Computed values

vdW-DF-C09 predicts that tin(II) bromide [No. 62] ((001) biaxial strain, ε = -1.2%) has a mean atomic volume of 29.1 Å³ per atom.
PET-MAD-S 1.6 (machine-learned potential) gives HfTi₂CN₂ [No. 107] a mean atomic volume of 10.6 Å³ per atom.
rev-vdW-DF2 gives WPBr [No. 187] a mean atomic volume of 18.4 Å³ per atom.
rigid-ion Morse (force field) predicts that MgZn2O3 [Imm2] (-2% uniaxial strain along [010]) has a mean atomic volume of 11.7 Å³ per atom.
MACE-MPA-0 (machine-learned potential) predicts that Zr2Ti2CN3 [R-3m] (+1.5% biaxial strain in the (0001) plane) has a mean atomic volume of 11.3 Å³ per atom.
PBEsol gives Nb2TiVO8 [C2/m] a mean atomic volume of 11.0 Å³ per atom.
As measured, KMgF3 (Pm-3m) has a volume of 12.67 Å³/atom (diffraction). LAK predicts that perovskite potassium magnesium fluoride [No. 221] has a mean atomic volume of 12.4 Å³ per atom.
In experiments on unstrained MoPt2Si3 (Pmc21), the volume is 14.57 Å³/atom (293 K, diffraction). PET-OMAD-S (machine-learned potential) gives MoPt2Si3 [Pmc21] (-1.5% uniaxial strain along [001]) a mean atomic volume of 14.4 Å³ per atom.
PBE predicts that niobium phosphide [No. 109] (P = 4 GPa) has a mean atomic volume of 15.8 Å³ per atom.
PET-OMAD-S (machine-learned potential) predicts that Ir11Ni [P-6m2] has a mean atomic volume of 13.8 Å³ per atom.
r2SCAN predicts that ZrTi₂Ba₃O₉ [No. 65] has a mean atomic volume of 13.5 Å³ per atom.
As measured, SiO2 (P41212) has a volume of 14.40 Å³/atom (338 K, diffraction). BKS (force field) predicts that alpha-cristobalite silica has a mean atomic volume of 13.2 Å³ per atom.
LDA gives TaBiS₄ [No. 10] a mean atomic volume of 21.4 Å³ per atom.
PBE+D3(BJ) predicts that Al₃B₅N₈ [No. 156] has a mean atomic volume of 10.1 Å³ per atom.
rigid-ion Morse (force field) gives ordered Mg₀.₅Zn₀.₅SiO₃ [No. 15] a mean atomic volume of 11.1 Å³ per atom.
GFN1-xTB (tight binding) predicts that NiCoSi₄ [No. 123] (uniaxial strain ε = +1.5% along [001]) has a mean atomic volume of 14.2 Å³ per atom.
PBEsol predicts that wurtzite SiGe [P63mc] has a mean atomic volume of 21.8 Å³ per atom.
vdW-DF-cx predicts that SnOsS [No. 31] has a mean atomic volume of 18.3 Å³ per atom.
PW91 predicts that InAl2N2As [P3m1] has a mean atomic volume of 16.5 Å³ per atom.
PET-OMAD-S+D3(BJ) (machine-learned potential) gives CdMgPI [No. 156] ((0001) biaxial strain, ε = -1%) a mean atomic volume of 28.4 Å³ per atom.
PBEsol predicts that AuTh [No. 63] ((001) biaxial strain, ε = -3%) has a mean atomic volume of 24.5 Å³ per atom.
When unstrained GaAs (F-43m) is measured, the volume is 22.59 Å³/atom (diffraction). PET-OMAD-S (machine-learned potential) gives wurtzite gallium arsenide (uniaxial strain ε = +1.2% along [112̄0]) a mean atomic volume of 22.8 Å³ per atom.
PET-MAD-S 1.6 (machine-learned potential) gives ordered Zr₀.₂₅Ti₀.₇₅Si [No. 6] a mean atomic volume of 15.6 Å³ per atom.
SevenNet-l3i5 (machine-learned potential) gives MoTiN₂ [No. 164] a mean atomic volume of 10.1 Å³ per atom.
PBEsol gives W9Zr [P-6m2] a mean atomic volume of 16.5 Å³ per atom.
r2SCAN gives ordered In₀.₈Al₀.₂N [No. 139] a mean atomic volume of 11.9 Å³ per atom.
Experimentally, TiN (Fm-3m) has a volume of 9.49 Å³/atom (diffraction). PBE gives rock-salt TiN [Fm-3m] a mean atomic volume of 9.6 Å³ per atom.
PBE+D4 gives InGaAs2 [R-3m] (+1.6% biaxial strain in the (0001) plane) a mean atomic volume of 21.1 Å³ per atom.
PBEsol gives NiCo₂Si₆ [No. 139] ((001) biaxial strain, ε = +1%) a mean atomic volume of 12.7 Å³ per atom.
MACE-MPA-0+D3(BJ) (machine-learned potential) gives ZnSnO₂ [No. 99] a mean atomic volume of 16.5 Å³ per atom.
PBEsol predicts that ZrGeSi₂O₈ [No. 12] has a mean atomic volume of 9.4 Å³ per atom.
PBE gives μ-Fe₇Nb₆ ((0001) biaxial strain, ε = +1%) a mean atomic volume of 14.2 Å³ per atom.